Q: What does r2SCAN+U give for NiBa₂TeO₆ [Fm-3m, no. 225]?
A: The mean atomic volume is 13.4 A^3/atom.
Measurements on NiBa2TeO6 (R-3m) find a volume of 13.87 Å³/atom (diffraction).

Q: What does r2SCAN+rVV10 give for KCu4Si2 [R-3m]?
A: The heat of formation is 0.02 eV/atom.

Q: What does r2SCAN give for CoGeO3 [R-3]?
A: The max. atomic moment is 2.53 μ_B, the Js is 0.00 T and the energy by which FM order is favored over the best competing order is -9 meV per magnetic atom.
As measured, CoGeO3 (C2/c) has an ordered moment of 2.86 μB (single crystal, for Co, 3 K, single-crystal neutron diffraction).

Q: What does r2SCAN give for CoSrN [Cmcm, no. 63]?
A: The max. atomic moment is 1.42 μ_B, the Js is 0.00 T and the energy by which FM order is favored over the best competing order is -176.2 meV per magnetic atom.

Q: What does r2SCAN+rVV10 give for NiK₂O₃ [Cmcm, no. 63]?
A: The D_calc is 2.98 g/cm3, the energy above the lowest-energy combination of other phases is 70 meV atom⁻¹ and the atomisation energy per atom is 3.81 eV/atom.

Task: estimate the DD-r2SCANH with spin-orbit coupling result for Au₂Ba₃O₆ [C2/m, no. 12].
Answer: excess of the smallest direct bandgap over the fundamental bandgap at the DD-r2SCANH level 0.00 eV

Task: estimate the r2SCAN result for KAuF4 [C2/m].
Answer: D_calc 4.88 g/cm3 and atomisation energy per atom 3.25 eV/atom
In the lab, KAuF4 (KBrF4 type, I4/mcm) shows a density of 5.07 g/cm³ (powder, X-ray density).

Task: estimate the PBE result for TaGaSr₂O₆ [Fm-3m, no. 225].
Answer: magnetization M 0.00 μB/atom

Task: estimate the r2SCAN result for ordered HgI₁.₅Br₀.₅ [R3m, no. 160].
Answer: heat of formation -0.39 eV/atom

Task: estimate the r2SCAN result for Li₃N [R3m, no. 160].
Answer: heat of formation -0.39 eV/atom
As measured, Li3N (P6/mmm) has a formation enthalpy of -165 kJ/mol (298 K).

Q: What does r2SCAN+rVV10 with independent particles and HSE06's gap give for HfCa₂O₄ [P2₁/c, no. 14] (gap: HSE06, wavelength: 589, thickness: 500)?
A: The independent-particle electronic dielectric constant is 3.55.

Q: What does r2SCAN+D4 give for (C₂H₈N)₂(Br₂)Br₂ [C2/m, no. 12]?
A: The phonon frequency ω of the strongest Raman-active mode with ω > 50 cm⁻¹ is 224 cm⁻¹, the Raman scattering efficiency of the strongest peak above 50 cm⁻¹ is 4066.7 10⁻⁹ per cm and steradian, the total Raman scattering efficiency above 50 cm⁻¹ (excluding LO modes) is 7404.5 10⁻⁹ per cm and steradian, the area of the most intense Raman band as a percentage of the total spectral area is 55 % and the maximum zone-center phonon frequency without the nonanalytic correction is 3163 cm⁻¹.

Task: estimate the AFQMC on cohesion (with the RPA's size correction) result for Rb₂CsI₂Br [I4/mmm, no. 139].
Answer: AFQMC cohesive energy 2.93 eV/atom and correlation share of E_coh 27 %

Q: What does HSE06 give for Lu₂Ca₂O₅ [R3m, no. 160]?
A: The calculated E_gap is 4.39 eV.

Q: What does r2SCAN+rVV10 give for Fe₂BaTe₃ [Pm, no. 6]?
A: The calculated E_gap is 0.68 eV.

Q: What does r2SCAN give for PdBaB₂O₅ [C2, no. 5]?
A: The mean atomic volume is 13.8 A^3/atom.